formula & symmetry & system & functional & remark & result & experiment \\
\hline
Sc2GaAlO6 & R3 & - & HSEsol & - & theoretical E$_g$ 6.15 eV & - \\
MgCdBaTeO$_6$ & F$\bar{4}$3m & - & SevenNet-0 (machine-learned potential) & - & E$_f$ -1.79 eV atom⁻¹ & - \\
SnZn3Zr4O12 & Im-3 & - & MACE-MPA-0 (machine-learned potential) & - & longitudinal sound velocity v$_l$ (polycrystalline) 6.696 km/s; polycrystalline transverse sound velocity 3.344 km/s; elastic-constant Debye temperature T$_D$ 480.6 K & - \\
Sn$_2$Zn$_2$Au & Ccc2 & +1.5% uniaxial strain along [010], other dimensions held & GGA-PBE & - & N(E) within ~0.2 eV of E$_F$ 0.397 states/eV per atom; longitudinal stress in uniaxial tension (+) or compression (−) 1.160 GPa & - \\
RuTiLa$_2$O$_6$ & P4/mmm & - & GGA-PBE & - & average volume per atom 12.4 Å³/atom & - \\
Pd & Im$\bar{3}$m & - & AM05 & - & N(E) within ~0.2 eV of E$_F$ 1.234 states/eV per atom; mean Fermi velocity ⟨v$_F$⟩ 4.949 10⁵ m/s; energy relative to the I4/mmm phase 3.23 meV per atom & - \\
CuS & P63mc & - & GGA-PBE & - & single-crystal elastic constant C13 64.71 GPa; single-crystal elastic constant C33 133.6 GPa; single-crystal elastic constant C44 16.14 GPa & - \\
Ta2O5 & I4/mmm & - & GGA-PBEsol & - & average volume per atom 18.9 Å³/atom & Ta2O5 (Pmmm): volume 12.73 Å³/atom (diffraction) \\
rock-salt ZnO & Fm$\bar{3}$m & - & MACE-MPA-0 (machine-learned potential) & - & average volume per atom 10.2 Å³/atom & ZnO (P63mc): volume 11.90 Å³/atom (293 K, diffraction) \\
V$_3$CrO$_6$ & R3 & - & revPBE & doubtful: it includes the strain energy of another functional's geometry & E$_f$ -1.94 eV atom⁻¹ & - \\
SnZnSe$_2$ & Pm & - & GGA-PBEsol & - & frequency of the lowest Γ-point optical mode (negative values denote imaginary frequencies) 57.29 cm⁻¹ & - \\
Sn$_2$NiAg$_5$ & Pmm2 & - & DFT-LDA & - & a 4.588 Å; b 5.680 Å; unit-cell parameter c 5.103 Å; ρ$_{calc}$ 10.43 g/cm^3; mean nearest-neighbour distance 2.767 Å & - \\
Pt$_4$ZrLu & F$\bar{4}$3m & - & GGA-PBEsol & - & N(E) within ~0.2 eV of E$_F$ 0.656 states/eV per atom & - \\
zinc-blende AlAs & F-43m & - & GW (G0W0 from LDA) & - & theoretical minimum direct energy gap 2.553 eV & smallest direct gap 3.1 eV (zincblende, low temperature) \\
CoBa$_2$Se$_2$O$_6$Cl$_2$ & Pnnm & -0.5% uniaxial strain along [010] & MACE-MPA-0 (machine-learned potential) & - & energy difference ΔE with respect to the unstrained lattice 0.066 meV per atom; longitudinal stress in uniaxial tension (+) or compression (−) -0.227 GPa & - \\
Sn$_3$TiS$_5$Se$_3$ & P3m1 & +2.4% uniaxial strain along [1-100] & PBE+D3(BJ) & doubtful: the cells may differ in a second way, such as a distortion that only some of them made, so their differences needn't come from the stated change & energy difference ΔE with respect to the unstrained lattice 4.046 meV per atom & - \\